DFT results

With HSE06@PBE, we obtain for the (1 1 0) surface plane of LiNaSiH6 (space group F-43m, no. 216) (5.0 Å film) a theoretical lowest direct bandgap of 3.345 eV. With HSE06@PBE, we obtain for a two-dimensional crystal of HgCd3Cl5Br3 (space group Cm, no. 8) (2 layers) a theoretical lowest direct bandgap of 3.709 eV. Experiment gives bulk MgCl2 (R-3m) a band gap of 7.5 eV (estimated from Cl K X-ray emission and absorption spectra). Calculations on a two-dimensional crystal of CdCl2-type magnesium chloride (2 layers) with DFT (LDA) yield a theoretical band gap E_g of 5.67 eV. With DFT-PBE, we obtain for the (0 0 1) surface plane of rock salt scandium nitride (11.3 Å film) an ionization energy of 3.55 eV. With DFT (r2SCAN), we obtain for VNbTa4N6 (space group P3, no. 143) a mean atomic volume of 11.1 Å^3/atom. With PET-OMAD-S (machine-learned potential), we obtain for SnCs4GeI7Cl5 (space group P1, no. 1) a Hill-averaged shear modulus G_H of 4.09 GPa, an E_VRH of 10.61 GPa, a highest Γ-point phonon frequency of the simulation cell of 274.7 1/cm, a formation energy referenced to the R-3m phases of Cs4SnGeCl12 and Cs4SnGeI12 of 22.13 meV/atom, an isotropic Poisson ratio (VRH) of 0.298 and a polycrystalline longitudinal sound velocity of 1.808 km/s. With DFT-PBE, we obtain for the (0 1 0) surface plane of Al2Mg (space group Cmmm, no. 65) (12.6 Å film) a DOS near E_F (about ±0.2 eV) of 0.487 states/eV per atom. Calculations on a selenium-for-fluorine substitution (Se_F) in Ta2F (space group Fmmm, no. 69) (1 in 12) with DFT-PBEsol yield a DOS near E_F (about ±0.4 eV) of 0.673 states/eV per atom. With DFT-PBEsol, we obtain for a zinc-for-cobalt substitution (Zn_Co) in Co2Ca2O5 (space group Pbam, no. 55) (1 in 8) a unit-cell edge length a of 5.286 Å, a unit cell dimension b of 10.12 Å, a c of 3.677 Å, a mean dopant–neighbour distance over the 5 closest atoms of 1.966 Å and a volume change per atom of 1.338 %. With DFT-PBE, we obtain for a neutral vacancy on the tantalum sublattice (V_Ta) (next to 6 P) in Nb2Ta2AsP3 (space group Cm, no. 8) (24-atom cell) (remark: doubtful) a M_tot per cell of 0.177 Bohr magnetons and a largest single-site spin moment (m_max) of 0.025 Bohr magnetons. With PBEsol+D3(BJ), we obtain for Na4SiGeS4O2 (space group Cm) (remark: doubtful: it includes the strain energy of another functional's geometry) a formation energy referenced to the Cm phases of Na4SiGeO6 and Na4SiGeS6 of -25.64 meV/atom. With DFT-PBEsol, we obtain for the (1 1 0) surface plane of tetragonal gadolinium dicarbide (10.4 Å film) (remark: not the ground state) an E_vac − E_F of 2.77 eV. With SevenNet-l3i5 (machine-learned potential), we obtain for the (11-20) surface plane of NbTiN2 (space group P3m1, no. 156) (4.8 Å film) a surface energy γ of 1.13 J m-2. Calculations on the (001) surface of ZrOSe (space group P213) (5.8 Å film) with HSE03 yield an electron affinity of 3.16 eV. With DFT-PBEsol, we obtain for the (1 1 0) surface plane of tetragonal silver gallium sulfide (4.1 Å film) an electron affinity of 3.94 eV. Experiment gives SnO2 (P42/mnm) an electron affinity of 4.8 eV. Calculations on the (100) surface of rutile SnO2 (space group P42/mnm) (7.2 Å film) with DFT (r2SCAN) yield an electron affinity of 6.30 eV.